First-principles data

| compound | symmetry | case | theory | remark | result | observed |
|---|---|---|---|---|---|---|
| orthorhombic In2TeSe | Fmmm | - | HSE | - | average volume per atom 31.1 A^3/atom | - |
| C15 HfFe2 | Fd-3m | - | GGA-PBEsol | - | average volume per atom 13.6 A^3/atom | - |
| Ni2AuZn | P4/mmm | at 2.5 GPa | PET-OMat-S (machine-learned potential) | - | average volume per atom 13.0 A^3/atom | - |
| Ba2CoCuN | P4/mmm | on the lattice of Ba2CoAuN | HSE | - | computed VBM–CBM gap 0.00 eV | - |
| tetragonal BaLa5O8 | I-4 | - | SevenNet-0 (machine-learned potential) | doubtful: the cell is unstable against strain in DFT | second-order elastic constant C44 25.81 GPa; Poisson's ratio (Voigt–Reuss–Hill average) 0.386; longitudinal wave velocity of the polycrystalline aggregate 4.269 km/s; polycrystalline shear wave velocity 1.839 km/s; θ_D from elastic constants 245.6 K | - |
| cubic PtCo3Al4 | Im-3m | - | r²SCAN | - | net magnetic moment μ 0.24 μB/atom | - |
| tetragonal TbMnSb2 | P4/nmm | - | r²SCAN | doubtful: the run may have ended in a false, metastable or unconverged electronic or spin state | DOS near E_F (about ±0.2 eV) 1.642 states/eV per atom; spin polarization near E_F -61.83 %; largest single-site spin moment (m_max) 5.840 μ_B | - |
| tetragonal nitrogen | P4_2/mnm | at 2 GPa | HSE06+BSE | - | binding energy of the lowest Q = 0 exciton 4.935 eV; energy of the first bright exciton 7.553 eV; n at 589 nm including e–h interaction 1.480 | N2 (solid) at ambient pressure: refractive index 1.22 (4 K) |
| PbSnGePAs | P1 | - | PET-MAD-S 1.6 (machine-learned potential) | - | lowest zone-centre optic mode frequency (negative when imaginary) 47.62 cm⁻¹ | - |
| D019 Fe3Ga | - | +3% biaxial strain in the (0001) plane | PBEsol+DMFT | - | maximum dynamically screened moment of a d shell in the paramagnetic state 1.592 μ_B; maximum instantaneous local moment of a d shell 2.248 μ_B; quasiparticle mass enhancement 4.175 | - |
| monoclinic indium disilicate | C2/m | - | MACE-MPA-0 (machine-learned potential) | - | average volume per atom 12.4 A^3/atom | volume 11.89 Å³/atom (300 K, diffraction) |
| tetragonal MnWB | P4/mbm | on the lattice of MoWB | HSE | doubtful | incompressibility 171 GPa | - |
| orthorhombic Fe5Ge2 | Ibam | -2% biaxial strain in the (001) plane | HSE | - | net magnetic moment μ 1.92 μB/atom | - |
| BaRhO6Br | P312 | - | HSE | - | computed VBM–CBM gap 1.90 eV | - |
| tetragonal LiSbO2 | P4/nmm | - | HSE06+D3 | - | computed VBM–CBM gap 1.70 eV | - |
| tetragonal La2Pt2In | P4/mbm | - | SevenNet-0 (machine-learned potential) | - | G_VRH 12.28 GPa; VRH-averaged elastic modulus E 35.07 GPa; second-order elastic constant C11 85.74 GPa; second-order elastic constant C12 81.21 GPa; second-order elastic constant C13 72.79 GPa; second-order elastic constant C33 110.2 GPa | - |
| tetragonal carbon dioxide | P4_2/mnm | started as P41212 | HISS | doubtful: it includes the strain energy of another functional's geometry | energy difference ΔE with respect to the R-3c phase -2.28 meV/atom | - |
| tetragonal HoCoC | P4_2/mmc | at 2.5 GPa | GGA-PBEsol | - | net magnetic moment μ 1.42 μB/atom | - |
| monoclinic TaNO | C2/m | +1.6% biaxial strain in the (100) plane, other dimensions held | GGA-PBEsol | doubtful | directionally averaged hole effective mass (harmonic mean) 1.156 mₑ | - |
| rhombohedral Mg3CrO6 | R3 | - | GGA-PBEsol | doubtful | ε(0) 26.3 | - |
| tetragonal germanium dioxide | - | - | GGA-PBEsol | - | ε(0) 13.9 | static permittivity 14.5 (single crystal, in the basal plane, infrared reflectance) |
| triclinic Ag2ZnSnS2Te2 | P1 | - | MACE-MPA-0 (machine-learned potential) | - | average volume per atom 28.3 A^3/atom | - |
| rhombohedral TaMo3O8 | R-3 | - | GGA-PBEsol | without LO-TO splitting | highest optical phonon frequency at Γ 666 cm⁻¹ | - |
| trigonal CaTiSeO6 | P312 | - | TASK | - | conduction-band effective mass 0.94 mₑ | - |